{"formula": "alpha-KNO₃", "sg": "Pnma, #62", "xc": "r2SCAN+D3", "atomic volume [Å³/atom]": 15.1, "experimental value": "volume 15.96 Å³/atom (298 K, diffraction)"}
{"formula": "half-Heusler HoNiSb", "xc": "vdW-DF3-opt2", "atomic volume [Å³/atom]": 20.6, "experimental value": "volume 20.46 Å³/atom (diffraction)"}
{"formula": "ScAu₂", "sg": "I4/mmm, #139", "xc": "vdW-DF3-opt2", "atomic volume [Å³/atom]": 18.2}
{"formula": "NdIr₂", "sg": "Fd3̄m, #227", "xc": "PET-OMat (a learned potential that was trained on PBE), at its own relaxed structure and not DFT's", "atomic volume [Å³/atom]": 19.0, "experimental value": "volume 18.33 Å³/atom (diffraction)"}
{"formula": "KSbSe2", "sg": "P-1", "xc": "B3LYP", "atomic volume [Å³/atom]": 36.0, "experimental value": "volume 30.48 Å³/atom (diffraction)"}
{"formula": "Ba₄Cu₃Ge₂₀ clathrate", "xc": "LAK", "atomic volume [Å³/atom]": 23.9, "experimental value": "volume 22.53 Å³/atom (diffraction)"}
{"formula": "orthorhombic LaInO₃", "sg": "Pnma, #62", "xc": "vdW-DF-cx", "atomic volume [Å³/atom]": 14.0, "experimental value": "volume 13.97 Å³/atom (295 K, diffraction)"}
{"formula": "triclinic CuWO₄", "xc": "r2SCAN+D3", "atomic volume [Å³/atom]": 11.0, "experimental value": "volume 11.10 Å³/atom (diffraction)"}
{"formula": "Ba₃Tb₂P₄S₁₆", "sg": "Pbcn, #60", "xc": "RPBE", "atomic volume [Å³/atom]": 27.9, "experimental value": "volume 24.74 Å³/atom (293 K, diffraction)"}
{"formula": "YCu₂", "sg": "Imma, #74", "xc": "vdW-DF3-opt2", "atomic volume [Å³/atom]": 17.6, "experimental value": "volume 18.07 Å³/atom (diffraction)"}
{"formula": "B2 ScRu", "sg": "Pm3̄m, #221", "xc": "revTPSS", "atomic volume [Å³/atom]": 16.1, "experimental value": "volume 16.43 Å³/atom (diffraction)"}
{"formula": "C15 ErPt₂", "xc": "r2SCAN+rVV10", "atomic volume [Å³/atom]": 18.1, "experimental value": "volume 18.11 Å³/atom (diffraction)"}
{"formula": "EuO", "sg": "Fm3̄m, #225", "xc": "DFT (r2SCAN)", "atomic volume [Å³/atom]": 16.1, "experimental value": "volume 17.01 Å³/atom (diffraction)"}
{"formula": "B2 CoAl", "sg": "Pm3̄m, #221", "xc": "revTPSS", "atomic volume [Å³/atom]": 11.2}
{"formula": "Li₂SO₄·H₂O", "sg": "P2₁, #4", "xc": "optB86b-vdW", "atomic volume [Å³/atom]": 10.3, "experimental value": "volume 10.33 Å³/atom (diffraction)"}
{"formula": "Nd₁₀OSe₁₄", "sg": "I4₁/acd, #142", "xc": "r2SCAN+rVV10", "atomic volume [Å³/atom]": 25.3, "experimental value": "volume 25.10 Å³/atom (293 K, diffraction)"}
{"formula": "delafossite AgInO₂", "sg": "R3̄m, #166", "xc": "DFT-PBEsol", "atomic volume [Å³/atom]": 14.6, "experimental value": "volume 14.63 Å³/atom (diffraction)"}
{"formula": "Be₃Al₂Si₆O₁₈", "sg": "P6/mcc, #192", "xc": "r2SCANh", "atomic volume [Å³/atom]": 11.6, "experimental value": "volume 11.64 Å³/atom (diffraction)"}
{"formula": "TlSe-type TlS", "xc": "hybrid DFT (HSE06)", "atomic volume [Å³/atom]": 27.2, "experimental value": "volume 25.76 Å³/atom (diffraction)"}
{"formula": "K₄Si₂₃ clathrate", "xc": "DFT (r2SCAN)", "atomic volume [Å³/atom]": 20.2, "experimental value": "volume 20.24 Å³/atom (diffraction)"}
{"formula": "Sr₄V₂O₄(Se₂O₅)(SeO₃)₄", "sg": "Fdd2, #43", "xc": "revPBE", "remark": "it relaxed far from the starting structure", "atomic volume [Å³/atom]": 17.2, "experimental value": "volume 14.90 Å³/atom (296 K, diffraction)"}
{"formula": "ferruccite (NaBF4)", "sg": "Cmcm", "xc": "BLYP", "atomic volume [Å³/atom]": 13.1, "experimental value": "volume 12.11 Å³/atom (diffraction)"}
{"formula": "pyrite-type RuS₂", "xc": "DFT (LDA)", "atomic volume [Å³/atom]": 14.2, "experimental value": "volume 14.72 Å³/atom (diffraction)"}
{"formula": "OsGe₂", "sg": "C2/m, #12", "xc": "hybrid DFT (HSE06)", "atomic volume [Å³/atom]": 15.5}
{"formula": "delafossite CuFeO₂", "xc": "r2SCANh", "atomic volume [Å³/atom]": 11.3, "experimental value": "volume 11.41 Å³/atom (diffraction)"}
{"formula": "dysprosium gallium garnet (Dy₃Ga₅O₁₂)", "xc": "revPBE+D3", "atomic volume [Å³/atom]": 11.7, "experimental value": "volume 11.65 Å³/atom (300 K, diffraction)"}
{"formula": "karrooite (MgTi₂O₅)", "sg": "Cmcm, #63", "xc": "PET-MAD (a learned potential that was trained on r2SCAN), at its own relaxed structure and not DFT's", "atomic volume [Å³/atom]": 11.4, "experimental value": "volume 11.37 Å³/atom (diffraction)"}
{"formula": "Os₂Si₃", "sg": "Pbcn, #60", "xc": "r2SCAN-L", "atomic volume [Å³/atom]": 14.2, "experimental value": "volume 13.74 Å³/atom (diffraction)"}
{"formula": "wurtzite BeO", "sg": "P63mc", "xc": "DFT (LDA)", "atomic volume [Å³/atom]": 6.7, "experimental value": "volume 6.90 Å³/atom (diffraction)"}
{"formula": "CsLaP4O12", "sg": "P21", "xc": "optB88-vdW", "atomic volume [Å³/atom]": 16.4, "experimental value": "volume 16.23 Å³/atom (293 K, diffraction)"}
{"formula": "Cs₂Hg₃S₄", "sg": "Ibam, #72", "xc": "vdW-DF2", "atomic volume [Å³/atom]": 33.3, "experimental value": "volume 29.19 Å³/atom (293 K, diffraction)"}
{"formula": "alpha-GdC₂", "xc": "revPBE+D3", "atomic volume [Å³/atom]": 14.1}